A 2D sheet of ordered ReS0.5Te1.5 (space group P-1) (2 layers) was studied in HSE06+D3, where its conduction band minimum below the vacuum level equals 3.9 eV. Within OFR2, the V_Ir (q = 0) defect in Fe3Ir (space group R-3m) (32-atom cell, Fe-rich) (remark: doubtful: it includes the strain energy of another functional's geometry) is found to have a defect formation enthalpy ΔHf of 2.3 eV. Within DFT-LDA, the Mg_Sb defect (site 1 of 2) in hexagonal GST-147 (1 in 16) (remark: doubtful: it includes the strain energy of another functional's geometry) is found to have a substitution energy of -1.5 eV. Within mBEEF, the Pb_In defect in Ag4InBi (space group F-43m) (1 in 4) (remark: doubtful) is found to have a substitution energy of -0.2 eV. Within MACE-MPA-0 (machine-learned potential), Sc5CN4 (space group I4/m) is found to have an E_f of -1.6 eV/atom. chalcopyrite CdSnSb2 was studied in WC, where its E_f equals 0.0 eV/atom. a CuInSn(11-20) slab (space group R-3m) (6.7 Å film) was studied in r2SCAN meta-GGA, where its work function Φ equals 4.3 eV. Within HSE12, Ir2B3 (space group P63/mmc) is found to have a D(E) averaged from about 0.2 eV below to about 0.2 eV above EF of 0.164 states/eV per atom. A neutral N interstitial in Zr2Ta4C5Si (space group Pm) (24-atom cell, from the pure elements) was studied in HSE06 hybrid DFT (remark: doubtful: it includes the strain energy of another functional's geometry), where its defect formation enthalpy ΔHf equals 0.4 eV. Within BEEF-vdW, the (110) surface of Sr3Cu2Sn4 (space group C2/m) (8.5 Å film) is found to have a work function Φ of 3.7 eV. Within r2SCAN meta-GGA, a Zr3NbN3(001) slab (space group Cmcm) (11.5 Å film) is found to have a D(E) averaged from about 0.2 eV below to about 0.2 eV above EF of 0.525 states/eV per atom. Within r²SCAN+D3(BJ), alpha-LiAlSi2O6 is found to have a volume of 10 Å3/atom. Experiment gives it a volume of 9.74 Å³/atom (diffraction). Within HSE06 hybrid DFT, the Ti_V defect (next to 8 Pd and 4 V) in V3Pd5 (space group Cmmm) (1 in 12) (remark: doubtful: it includes the strain energy of another functional's geometry) is found to have a substitution energy of -0.5 eV. Ta3WRu2 (space group P4/mmm) was studied in r2SCAN meta-GGA, where its volume equals 16 Å3/atom. Sr2AgZn (space group Pm) was studied in vdW-DF2, where its calculated energy band gap equals 0.0 eV. a Ca2PdH4(100) slab (space group I4/mmm) (7.0 Å film) was studied in HSEsol, where its calculated energy band gap equals 0.3 eV. The In_Al defect (site 4 of 6) in GaAl6P6Sb (space group Cm) (1 in 18) was studied in DFT (PBEsol), where its substitution energy equals 0.7 eV. The V_Pt (q = 0) defect in Hf5Pt3 (space group P63/mcm) (32-atom cell) was studied in r2SCAN meta-GGA, where its D(E) averaged from about 0.4 eV below to about 0.4 eV above EF equals 0.791 states/eV per atom. Within HSE06 hybrid DFT, the C_i (q = 0) defect in Sc3ZnO (space group P63/m) (30-atom cell) is found to have a D(E) averaged from about 0.4 eV below to about 0.4 eV above EF of 0.561 states/eV per atom. A neutral Co-on-Ac antisite in Ac2CoSnO6 (space group C2/m) (30-atom cell, from the pure elements) was studied in HSE06 hybrid DFT (remark: not the ground state; doubtful: it includes the strain energy of another functional's geometry), where its defect formation enthalpy ΔHf equals 7.5 eV. The (100) surface of Fr2MoOCl5 (space group I4mm) (3.6 Å film) was studied in HSEsol, where its conduction band minimum below the vacuum level equals 3.7 eV. Within DFT-LDA, a SnTe3(101) slab (space group P4/nmm) (8.3 Å film) (remark: doubtful) is found to have a D(E) averaged from about 0.2 eV below to about 0.2 eV above EF of 0.391 states/eV per atom. Within HSE06 hybrid DFT, an ordered GaAs0.5Sb0.5(100) slab (space group Pmn21) (8.3 Å film) is found to have a specific surface energy of 0.5 J m⁻². SrAuZn2Ga (space group I4mm) was studied in r2SCAN meta-GGA, where its lattice parameter a equals 4.406 angstrom and its c lattice constant equals 10.67 angstrom.